orthorhombic Ba2SiO4 (Pnma, orthorhombic), Se at the Si position (Se_Si), 1 out of 4
functional: DFT-HSE06
calculated widest gap in the density of states around E_F: 4.312 eV
calculated gap between the highest occupied and lowest unoccupied levels: 4.312 eV

triclinic BaB2SiSe6 (P1, triclinic), neutral vacant Se site (Vac_Se) (site 1 of 6), supercell of 30 atoms
functional: N12-SX
calculated widest gap in the density of states around E_F: 2.187 eV
calculated gap between the highest occupied and lowest unoccupied levels: 2.187 eV

rhombohedral BaSrSe2O8 (R-3, rhombohedral)
functional: DFT-HSE06
calculated widest gap in the density of states around E_F: 6.057 eV
calculated gap between the highest occupied and lowest unoccupied levels: 6.057 eV

tetragonal CdIn2O4 (I41/amd, tetragonal), Li at the In position (Li_In), 1 out of 8
functional: DFT-r2SCAN
calculated widest gap in the density of states around E_F: 1.571 eV
calculated gap between the highest occupied and lowest unoccupied levels: 0.000 eV

rhombohedral BaNi2V2O8 (R-3, rhombohedral), S at the O position (S_O) (site 2 of 2), 1 out of 32
functional: DFT-HSE06
calculated widest gap in the density of states around E_F: 3.445 eV
calculated gap between the highest occupied and lowest unoccupied levels: 3.445 eV
total magnetization of the cell: 0.000 μB
maximum site-projected spin moment: 1.734 μB

LiNbO2 (P63/mmc), W substituting for Nb, 1 in 8
functional: DFT-HSE06
calculated widest gap in the density of states around E_F: 2.049 eV
calculated gap between the highest occupied and lowest unoccupied levels: 0.000 eV

cubic BAs
functional: DD-r2SCANH
calculated widest gap in the density of states around E_F: 1.890 eV
calculated gap between the highest occupied and lowest unoccupied levels: 1.890 eV
experiment: band gap = 1.82 eV (cubic (zinc blende), single crystal, 300 K, UV-visible absorption)

In4P3As (P3m1), Zn substituting for In (site 4 of 8), 1 in 24
functional: DFT-PBEsol
calculated widest gap in the density of states around E_F: 0.206 eV
calculated gap between the highest occupied and lowest unoccupied levels: 0.000 eV

tetragonal Fr2PtH4 (I4/mmm, tetragonal), neutral vacant Fr site (Vac_Fr), supercell of 28 atoms
functional: DD-RSH-CAM
remark: doubtful: a hybrid seldom loses a moment, so this one has probably kept a false state from its start
calculated widest gap in the density of states around E_F: 4.062 eV
calculated gap between the highest occupied and lowest unoccupied levels: 0.000 eV
total magnetization of the cell: 0.000 μB
maximum site-projected spin moment: 0.072 μB

BaScAuSe3 (Cmcm), Pb substituting for Ba, 1 in 6
functional: DFT-HSE06
calculated widest gap in the density of states around E_F: 1.532 eV
calculated gap between the highest occupied and lowest unoccupied levels: 1.532 eV

monoclinic SnI2 (C2/m, monoclinic), Te at the I position (Te_I) (site 2 of 3), 1 out of 18
functional: r2SCAN+rVV10
calculated widest gap in the density of states around E_F: 1.213 eV
calculated gap between the highest occupied and lowest unoccupied levels: 0.000 eV
experiment: undoped SnI2 (C2/m): band gap = 2.4 eV

cubic perovskite RbCdF3, In at the Cd position (In_Cd), 1 out of 7
functional: DFT-r2SCAN
calculated widest gap in the density of states around E_F: 3.662 eV
calculated gap between the highest occupied and lowest unoccupied levels: 0.000 eV

trigonal HfZrPtS6 (P3m1, trigonal)
functional: BEEF-vdW
calculated widest gap in the density of states around E_F: 0.695 eV
calculated gap between the highest occupied and lowest unoccupied levels: 0.695 eV

tetragonal PrZnSbO (P4/nmm, tetragonal)
functional: DFT-HSE06
calculated widest gap in the density of states around E_F: 0.916 eV
calculated gap between the highest occupied and lowest unoccupied levels: 0.916 eV
maximum site-projected spin moment: 1.884 μB

monoclinic MgCu2SiS2Se2 (C2, monoclinic), neutral antisite Si on the Mg sublattice (Si_Mg), supercell of 32 atoms
functional: DFT-HSE06
calculated widest gap in the density of states around E_F: 0.642 eV
calculated gap between the highest occupied and lowest unoccupied levels: 0.642 eV

TiSn2S6, Nb at the Ti position (Nb_Ti) in a sheet, 1 out of 4
functional: TM
calculated widest gap in the density of states around E_F: 0.562 eV
calculated gap between the highest occupied and lowest unoccupied levels: 0.000 eV